DFT results

orthorhombic KNiPO$_{4}$ in Pna2$_{1}$ by r2SCAN+U => volume 13.9 Å³/atom [experiment: volume 14.12 Å³/atom (diffraction)]
hexagonal HfZrCo$_{6}$B$_{4}$ in P6/mmm by DFT-PBE => volume 10.3 Å³/atom
cubic TlI in F-43m, nonmagnetic calculation by DFT-r2SCAN => volume 61.3 Å³/atom [experiment: TlI (Pm-3m): volume 36.99 Å³/atom (diffraction)]
orthorhombic LuY$_{2}$Rh$_{3}$Pb$_{3}$ in Amm2 by DFT-r2SCAN => volume 21.5 Å³/atom
TeBr2Cl2 in I-42m by r2SCAN+rVV10 => volume 31.6 Å³/atom
WC in Pmma by DFT-PBE => volume 13.6 Å³/atom [experiment: WC (P-6m2): volume 10.38 Å³/atom (300 K, diffraction)]
cubic Mg$_{3}$NiO$_{4}$ in Pm-3m by DFT-PBE => volume 9.5 Å³/atom
tetragonal KMnCrF$_{6}$ in P4/nmm by DFT-PBE => volume 14.9 Å³/atom
BeCN2 in Pnma by DFT-r2SCAN => volume 9.5 Å³/atom
orthorhombic Sc$_{2}$Au in Pnma by DFT-r2SCAN => volume 21.3 Å³/atom
monoclinic Cs$_{3}$Cu$_{2}$Br$_{5}$ in P2$_{1}$/m by r2SCAN+rVV10 => volume 35.3 Å³/atom [experiment: Cs3Cu2Br5 (Pnma): volume 35.68 Å³/atom (diffraction)]
tetragonal Ca$_{9}$Ge in I4/mmm by DFT-r2SCAN => volume 41.5 Å³/atom
tetragonal Ga$_{2}$Te$_{5}$ in I4/m by r2SCAN+D4 => volume 31.8 Å³/atom
monoclinic PtRhO$_{4}$ in P2$_{1}$/c by DFT-r2SCAN => volume 10.5 Å³/atom
cubic EuTl$_{3}$ in Pm-3m by DFT-r2SCAN => volume 28.5 Å³/atom [experiment: volume 26.26 Å³/atom (diffraction)]
hexagonal GdMgAu in P-62m by DFT-PBE => volume 23.6 Å³/atom [experiment: volume 22.72 Å³/atom (diffraction)]
monoclinic NiZrTiS$_{4}$ in Cm by r2SCAN+rVV10 => volume 18.2 Å³/atom
orthorhombic Ac$_{2}$Mn$_{2}$O$_{7}$ in Cmcm by DFT-r2SCAN => volume 12.3 Å³/atom
orthorhombic SrZrSe$_{3}$ in Pnma by DFT-r2SCAN => volume 26.2 Å³/atom
orthorhombic CdCrF$_{5}$ in Immm by r2SCAN+U+rVV10 => volume 14.0 Å³/atom
Y3Au2HgIn3 in P-62m by DFT-r2SCAN => volume 23.4 Å³/atom
rhombohedral U$_{4}$C$_{2}$N in R-3m by DFT-r2SCAN => volume 15.7 Å³/atom
monoclinic NaBeFeO$_{3}$ in Cc by r2SCAN+U => volume 10.7 Å³/atom
triclinic Bi$_{4}$Co$_{3}$MnO$_{12}$ in P1 by DFT-r2SCAN => volume 12.9 Å³/atom